Simulation summary

HSE predicts that SrMn2As2 (P-3m1, No. 164) (fixed SrMn2P2 cell) (remark: doubtful: it relaxed to a cell whose proportions differ from the given one's by over 8%) has a calculated VBM–CBM gap of 0.00 eV.

In the lab, unstrained CuInS2 (I-42d) shows a band gap of 1.53 eV (bulk). GGA-PBEsol gives CuAu-type CuInS2 ((110) in-plane biaxial strain of +3%) a calculated VBM–CBM gap of 0.00 eV.

In the lab, Lu2O3 (cubic, Ia-3) shows a band gap of 5.8 eV. LMBJ predicts that Lu2O3 (C2/m, No. 12) has a calculated VBM–CBM gap of 5.93 eV.

HISS+SOC predicts that ordered PbBe2S1.5Se1.5 (P3m1, No. 156) (fixed Hg2Be4S3Se3 cell) has a calculated VBM–CBM gap of 0.51 eV.

r2SCAN+D3(BJ) gives ordered LiIn0.5Al0.5S2 (I-4, No. 82) a calculated VBM–CBM gap of 3.53 eV.

DSH gives InAl3P4 (Amm2) (at 3 GPa) a calculated VBM–CBM gap of 2.10 eV.

HSE gives Ag2AuTlTiSe4 (P-42m, No. 111) (fixed Ag2AuTlTiS4 cell) a calculated VBM–CBM gap of 1.87 eV.

GW (G0W0 from r2SCAN) predicts that Ge3N4 (I-43d, No. 220) has a calculated VBM–CBM gap of 3.64 eV.

HSE gives LaBi4AgS8 (R3m, No. 160) (fixed LaIn4AgS8 cell) a calculated VBM–CBM gap of 1.83 eV.

DFT-LDA predicts that GaAl6P4As3 (R3m, No. 160) has a calculated VBM–CBM gap of 1.22 eV.

Experimentally, GeO2 (rutile, P42/mnm) has a band gap of 4.68 eV (10 K, optical absorption). HSE predicts that GeO2 (I-4m2, No. 119) has a calculated VBM–CBM gap of 5.74 eV.

When AlN (zincblende, F-43m) at ambient pressure is measured, the band gap is 5.34 eV. HSE predicts that AlN (F-43m) (at 3 GPa) has a calculated VBM–CBM gap of 4.65 eV.